First-principles data

r2SCAN+D4 predicts that H5N3O12S7 (P1) has a V/N of 14.7 Å3/atom. DFT-r2SCAN gives N3Pa2V (Immm) a V/N of 13.4 Å3/atom. DFT-r2SCAN predicts that LiNi2Sn (F-43m) has a V/N of 12.9 Å3/atom. Experimentally, LiNi2Sn (Fm-3m) has a volume of 13.25 Å³/atom (diffraction). r2SCAN+D4 gives F2Hg7O6 (P-1) a V/N of 17.0 Å3/atom. r2SCAN+rVV10 gives Bi3Cl2F3O2 (P-1) a V/N of 17.3 Å3/atom. DFT-r2SCAN predicts that LuNi2Sn2 (P2_1/m) has a V/N of 18.7 Å3/atom. DFT-r2SCAN gives RbTe3W (P6_3/mmc) a V/N of 34.3 Å3/atom. r2SCAN+rVV10 gives K6Po2Te (I4/mmm) a V/N of 46.6 Å3/atom. DFT-PBE gives brannerite O6Ti2U a V/N of 12.6 Å3/atom. As measured, O6Ti2U (C2/m) has a volume of 12.45 Å³/atom (diffraction). DFT-r2SCAN gives Li10O15Si2Ti3 (Cc) a V/N of 10.5 Å3/atom. r2SCAN+rVV10 gives Ag5Au3Hg4P8 (P2/m) a V/N of 21.1 Å3/atom. HSEsol predicts that Br2O2Sr2Zn (I4/mmm) has a V/N of 19.4 Å3/atom. r2SCAN+U gives LiVO(PO4) (P1) a V/N of 10.6 Å3/atom. r2SCAN+U predicts that CoF4Mn (P2/m) has a V/N of 12.5 Å3/atom. DFT-PBE predicts that FeZrF6 (Fm-3m) has a V/N of 17.3 Å3/atom. DFT-PBE predicts that BNiSe (P2_13) has a V/N of 12.8 Å3/atom. HSEsol predicts that BaZnOTe (R3m) has a V/N of 25.1 Å3/atom. r2SCAN+rVV10 predicts that sodium lanthanum oxide (NaLaO2) (I4_1/amd) has a V/N of 16.2 Å3/atom. DFT-r2SCAN predicts that Ge2Li2Se5 (C2) has a V/N of 25.6 Å3/atom. r2SCAN+U predicts that ScCrV2O6 (R3) has a V/N of 10.4 Å3/atom. DFT-r2SCAN predicts that Hg5Li8Sm3 (C2) has a V/N of 20.7 Å3/atom. r2SCAN+rVV10 predicts that Rb4LiCl5 (I4/m) has a V/N of 28.9 Å3/atom. DFT-r2SCAN gives B4MoNp (Pbam) a V/N of 10.7 Å3/atom. PBE+U gives CoF4 (P21/c) a V/N of 15.0 Å3/atom. optB86b-vdW predicts that Li2Pd (Fm-3m) has a V/N of 17.6 Å3/atom. In the lab, Li2Pd (P6/mmm) shows a volume of 14.09 Å³/atom (diffraction). r2SCAN+rVV10 predicts that delafossite copper(I) ferrite has a V/N of 11.2 Å3/atom. In the lab, it shows a volume of 11.41 Å³/atom (diffraction). DFT-r2SCAN gives Li4O4Te (Cm) a V/N of 13.1 Å3/atom. DFT-r2SCAN gives ScMgNiAl (C2/m) a V/N of 17.3 Å3/atom. r2SCAN+rVV10 predicts that PS4V (C2/m) has a V/N of 20.6 Å3/atom. DFT-r2SCAN gives CrFeMnO4 (Imma) a V/N of 10.6 Å3/atom. DFT-r2SCAN gives CrGeNb (P-62m) a V/N of 15.5 Å3/atom. DFT-r2SCAN predicts that AgCl5Li4 (P2_1) has a V/N of 21.5 Å3/atom.